At the r²SCAN level, Ta8CuAuGa2 (P4212) (2 + 2 superlattice) shows a ρ_calc of 15.08 g/cm³, a mean distance to the closest neighbouring atom of 2.623 Å, a lattice constant a of 6.324 Å, a lattice parameter c of 10.18 Å, a mean Cu–neighbor distance (10 nearest neighbors) of 2.640 Å and a mean Au–neighbor distance (10 nearest neighbors) of 2.715 Å.
According to r²SCAN+D3(BJ), NbWS4 (R-3m) (1 + 1 superlattice) has a ρ_calc of 5.936 g/cm³, a mean distance to the closest neighbouring atom of 2.442 Å, a lattice constant a of 3.291 Å, a lattice parameter c of 36.23 Å, a mean Nb–neighbor distance (6 nearest neighbors) of 2.459 Å and a mean W–neighbor distance (6 nearest neighbors) of 2.425 Å.
At the GGA-PBEsol level, Co5 Pd1 (P-6m2) shows a ρ_calc of 9.912 g/cm³, a mean distance to the closest neighbouring atom of 2.434 Å, a lattice constant a of 2.532 Å, a lattice parameter c of 12.11 Å and a mean Pd–neighbor distance (12 nearest neighbors) of 2.581 Å.
According to r²SCAN, Co1 In1 Mn2 (F-43m) (remark: not the ground state) has a ρ_calc of 8.018 g/cm³, a mean distance to the closest neighbouring atom of 2.672 Å, a lattice constant a of 6.171 Å and a mean In–neighbor distance (8 nearest neighbors) of 2.672 Å. In the lab, it shows a = 6.142 Å (polycrystal, powder XRD).
At the r²SCAN level, Ba1 O3 Ta1 (Pm-3m) shows a ρ_calc of 8.853 g/cm³, a mean distance to the closest neighbouring atom of 2.217 Å, a lattice constant a of 4.096 Å and a mean Ta–neighbor distance (6 nearest neighbors) of 2.048 Å.
At the HSE06+D3 level, S1 Se1 Sn1 (P3m1) (superlattice, 3/3 stacking) shows a ρ_calc of 5.091 g/cm³, a mean distance to the closest neighbouring atom of 2.623 Å, a lattice constant a of 3.730 Å, a lattice parameter c of 18.66 Å, a mean Se–neighbor distance (3 nearest neighbors) of 2.675 Å and a mean S–neighbor distance (3 nearest neighbors) of 2.581 Å.
At the r²SCAN level, In2 S1 Se2 Te1 (Cm) (superlattice, 1/1 stacking) shows a ρ_calc of 5.428 g/cm³, a mean distance to the closest neighbouring atom of 2.559 Å, a lattice constant a of 14.30 Å, a lattice parameter b of 3.959 Å, a lattice parameter c of 6.017 Å and a conventional unit cell angle β of 100.6 deg.
According to r²SCAN+D3(BJ), S1 Se1 Ta2 Te6 Zr2 (P3m1) (superlattice, 1/1 stacking) has a ρ_calc of 7.223 g/cm³, a mean distance to the closest neighbouring atom of 2.754 Å, a lattice constant a of 3.772 Å, a lattice parameter c of 26.51 Å, a mean Se–neighbor distance (3 nearest neighbors) of 2.667 Å and a mean S–neighbor distance (3 nearest neighbors) of 2.553 Å.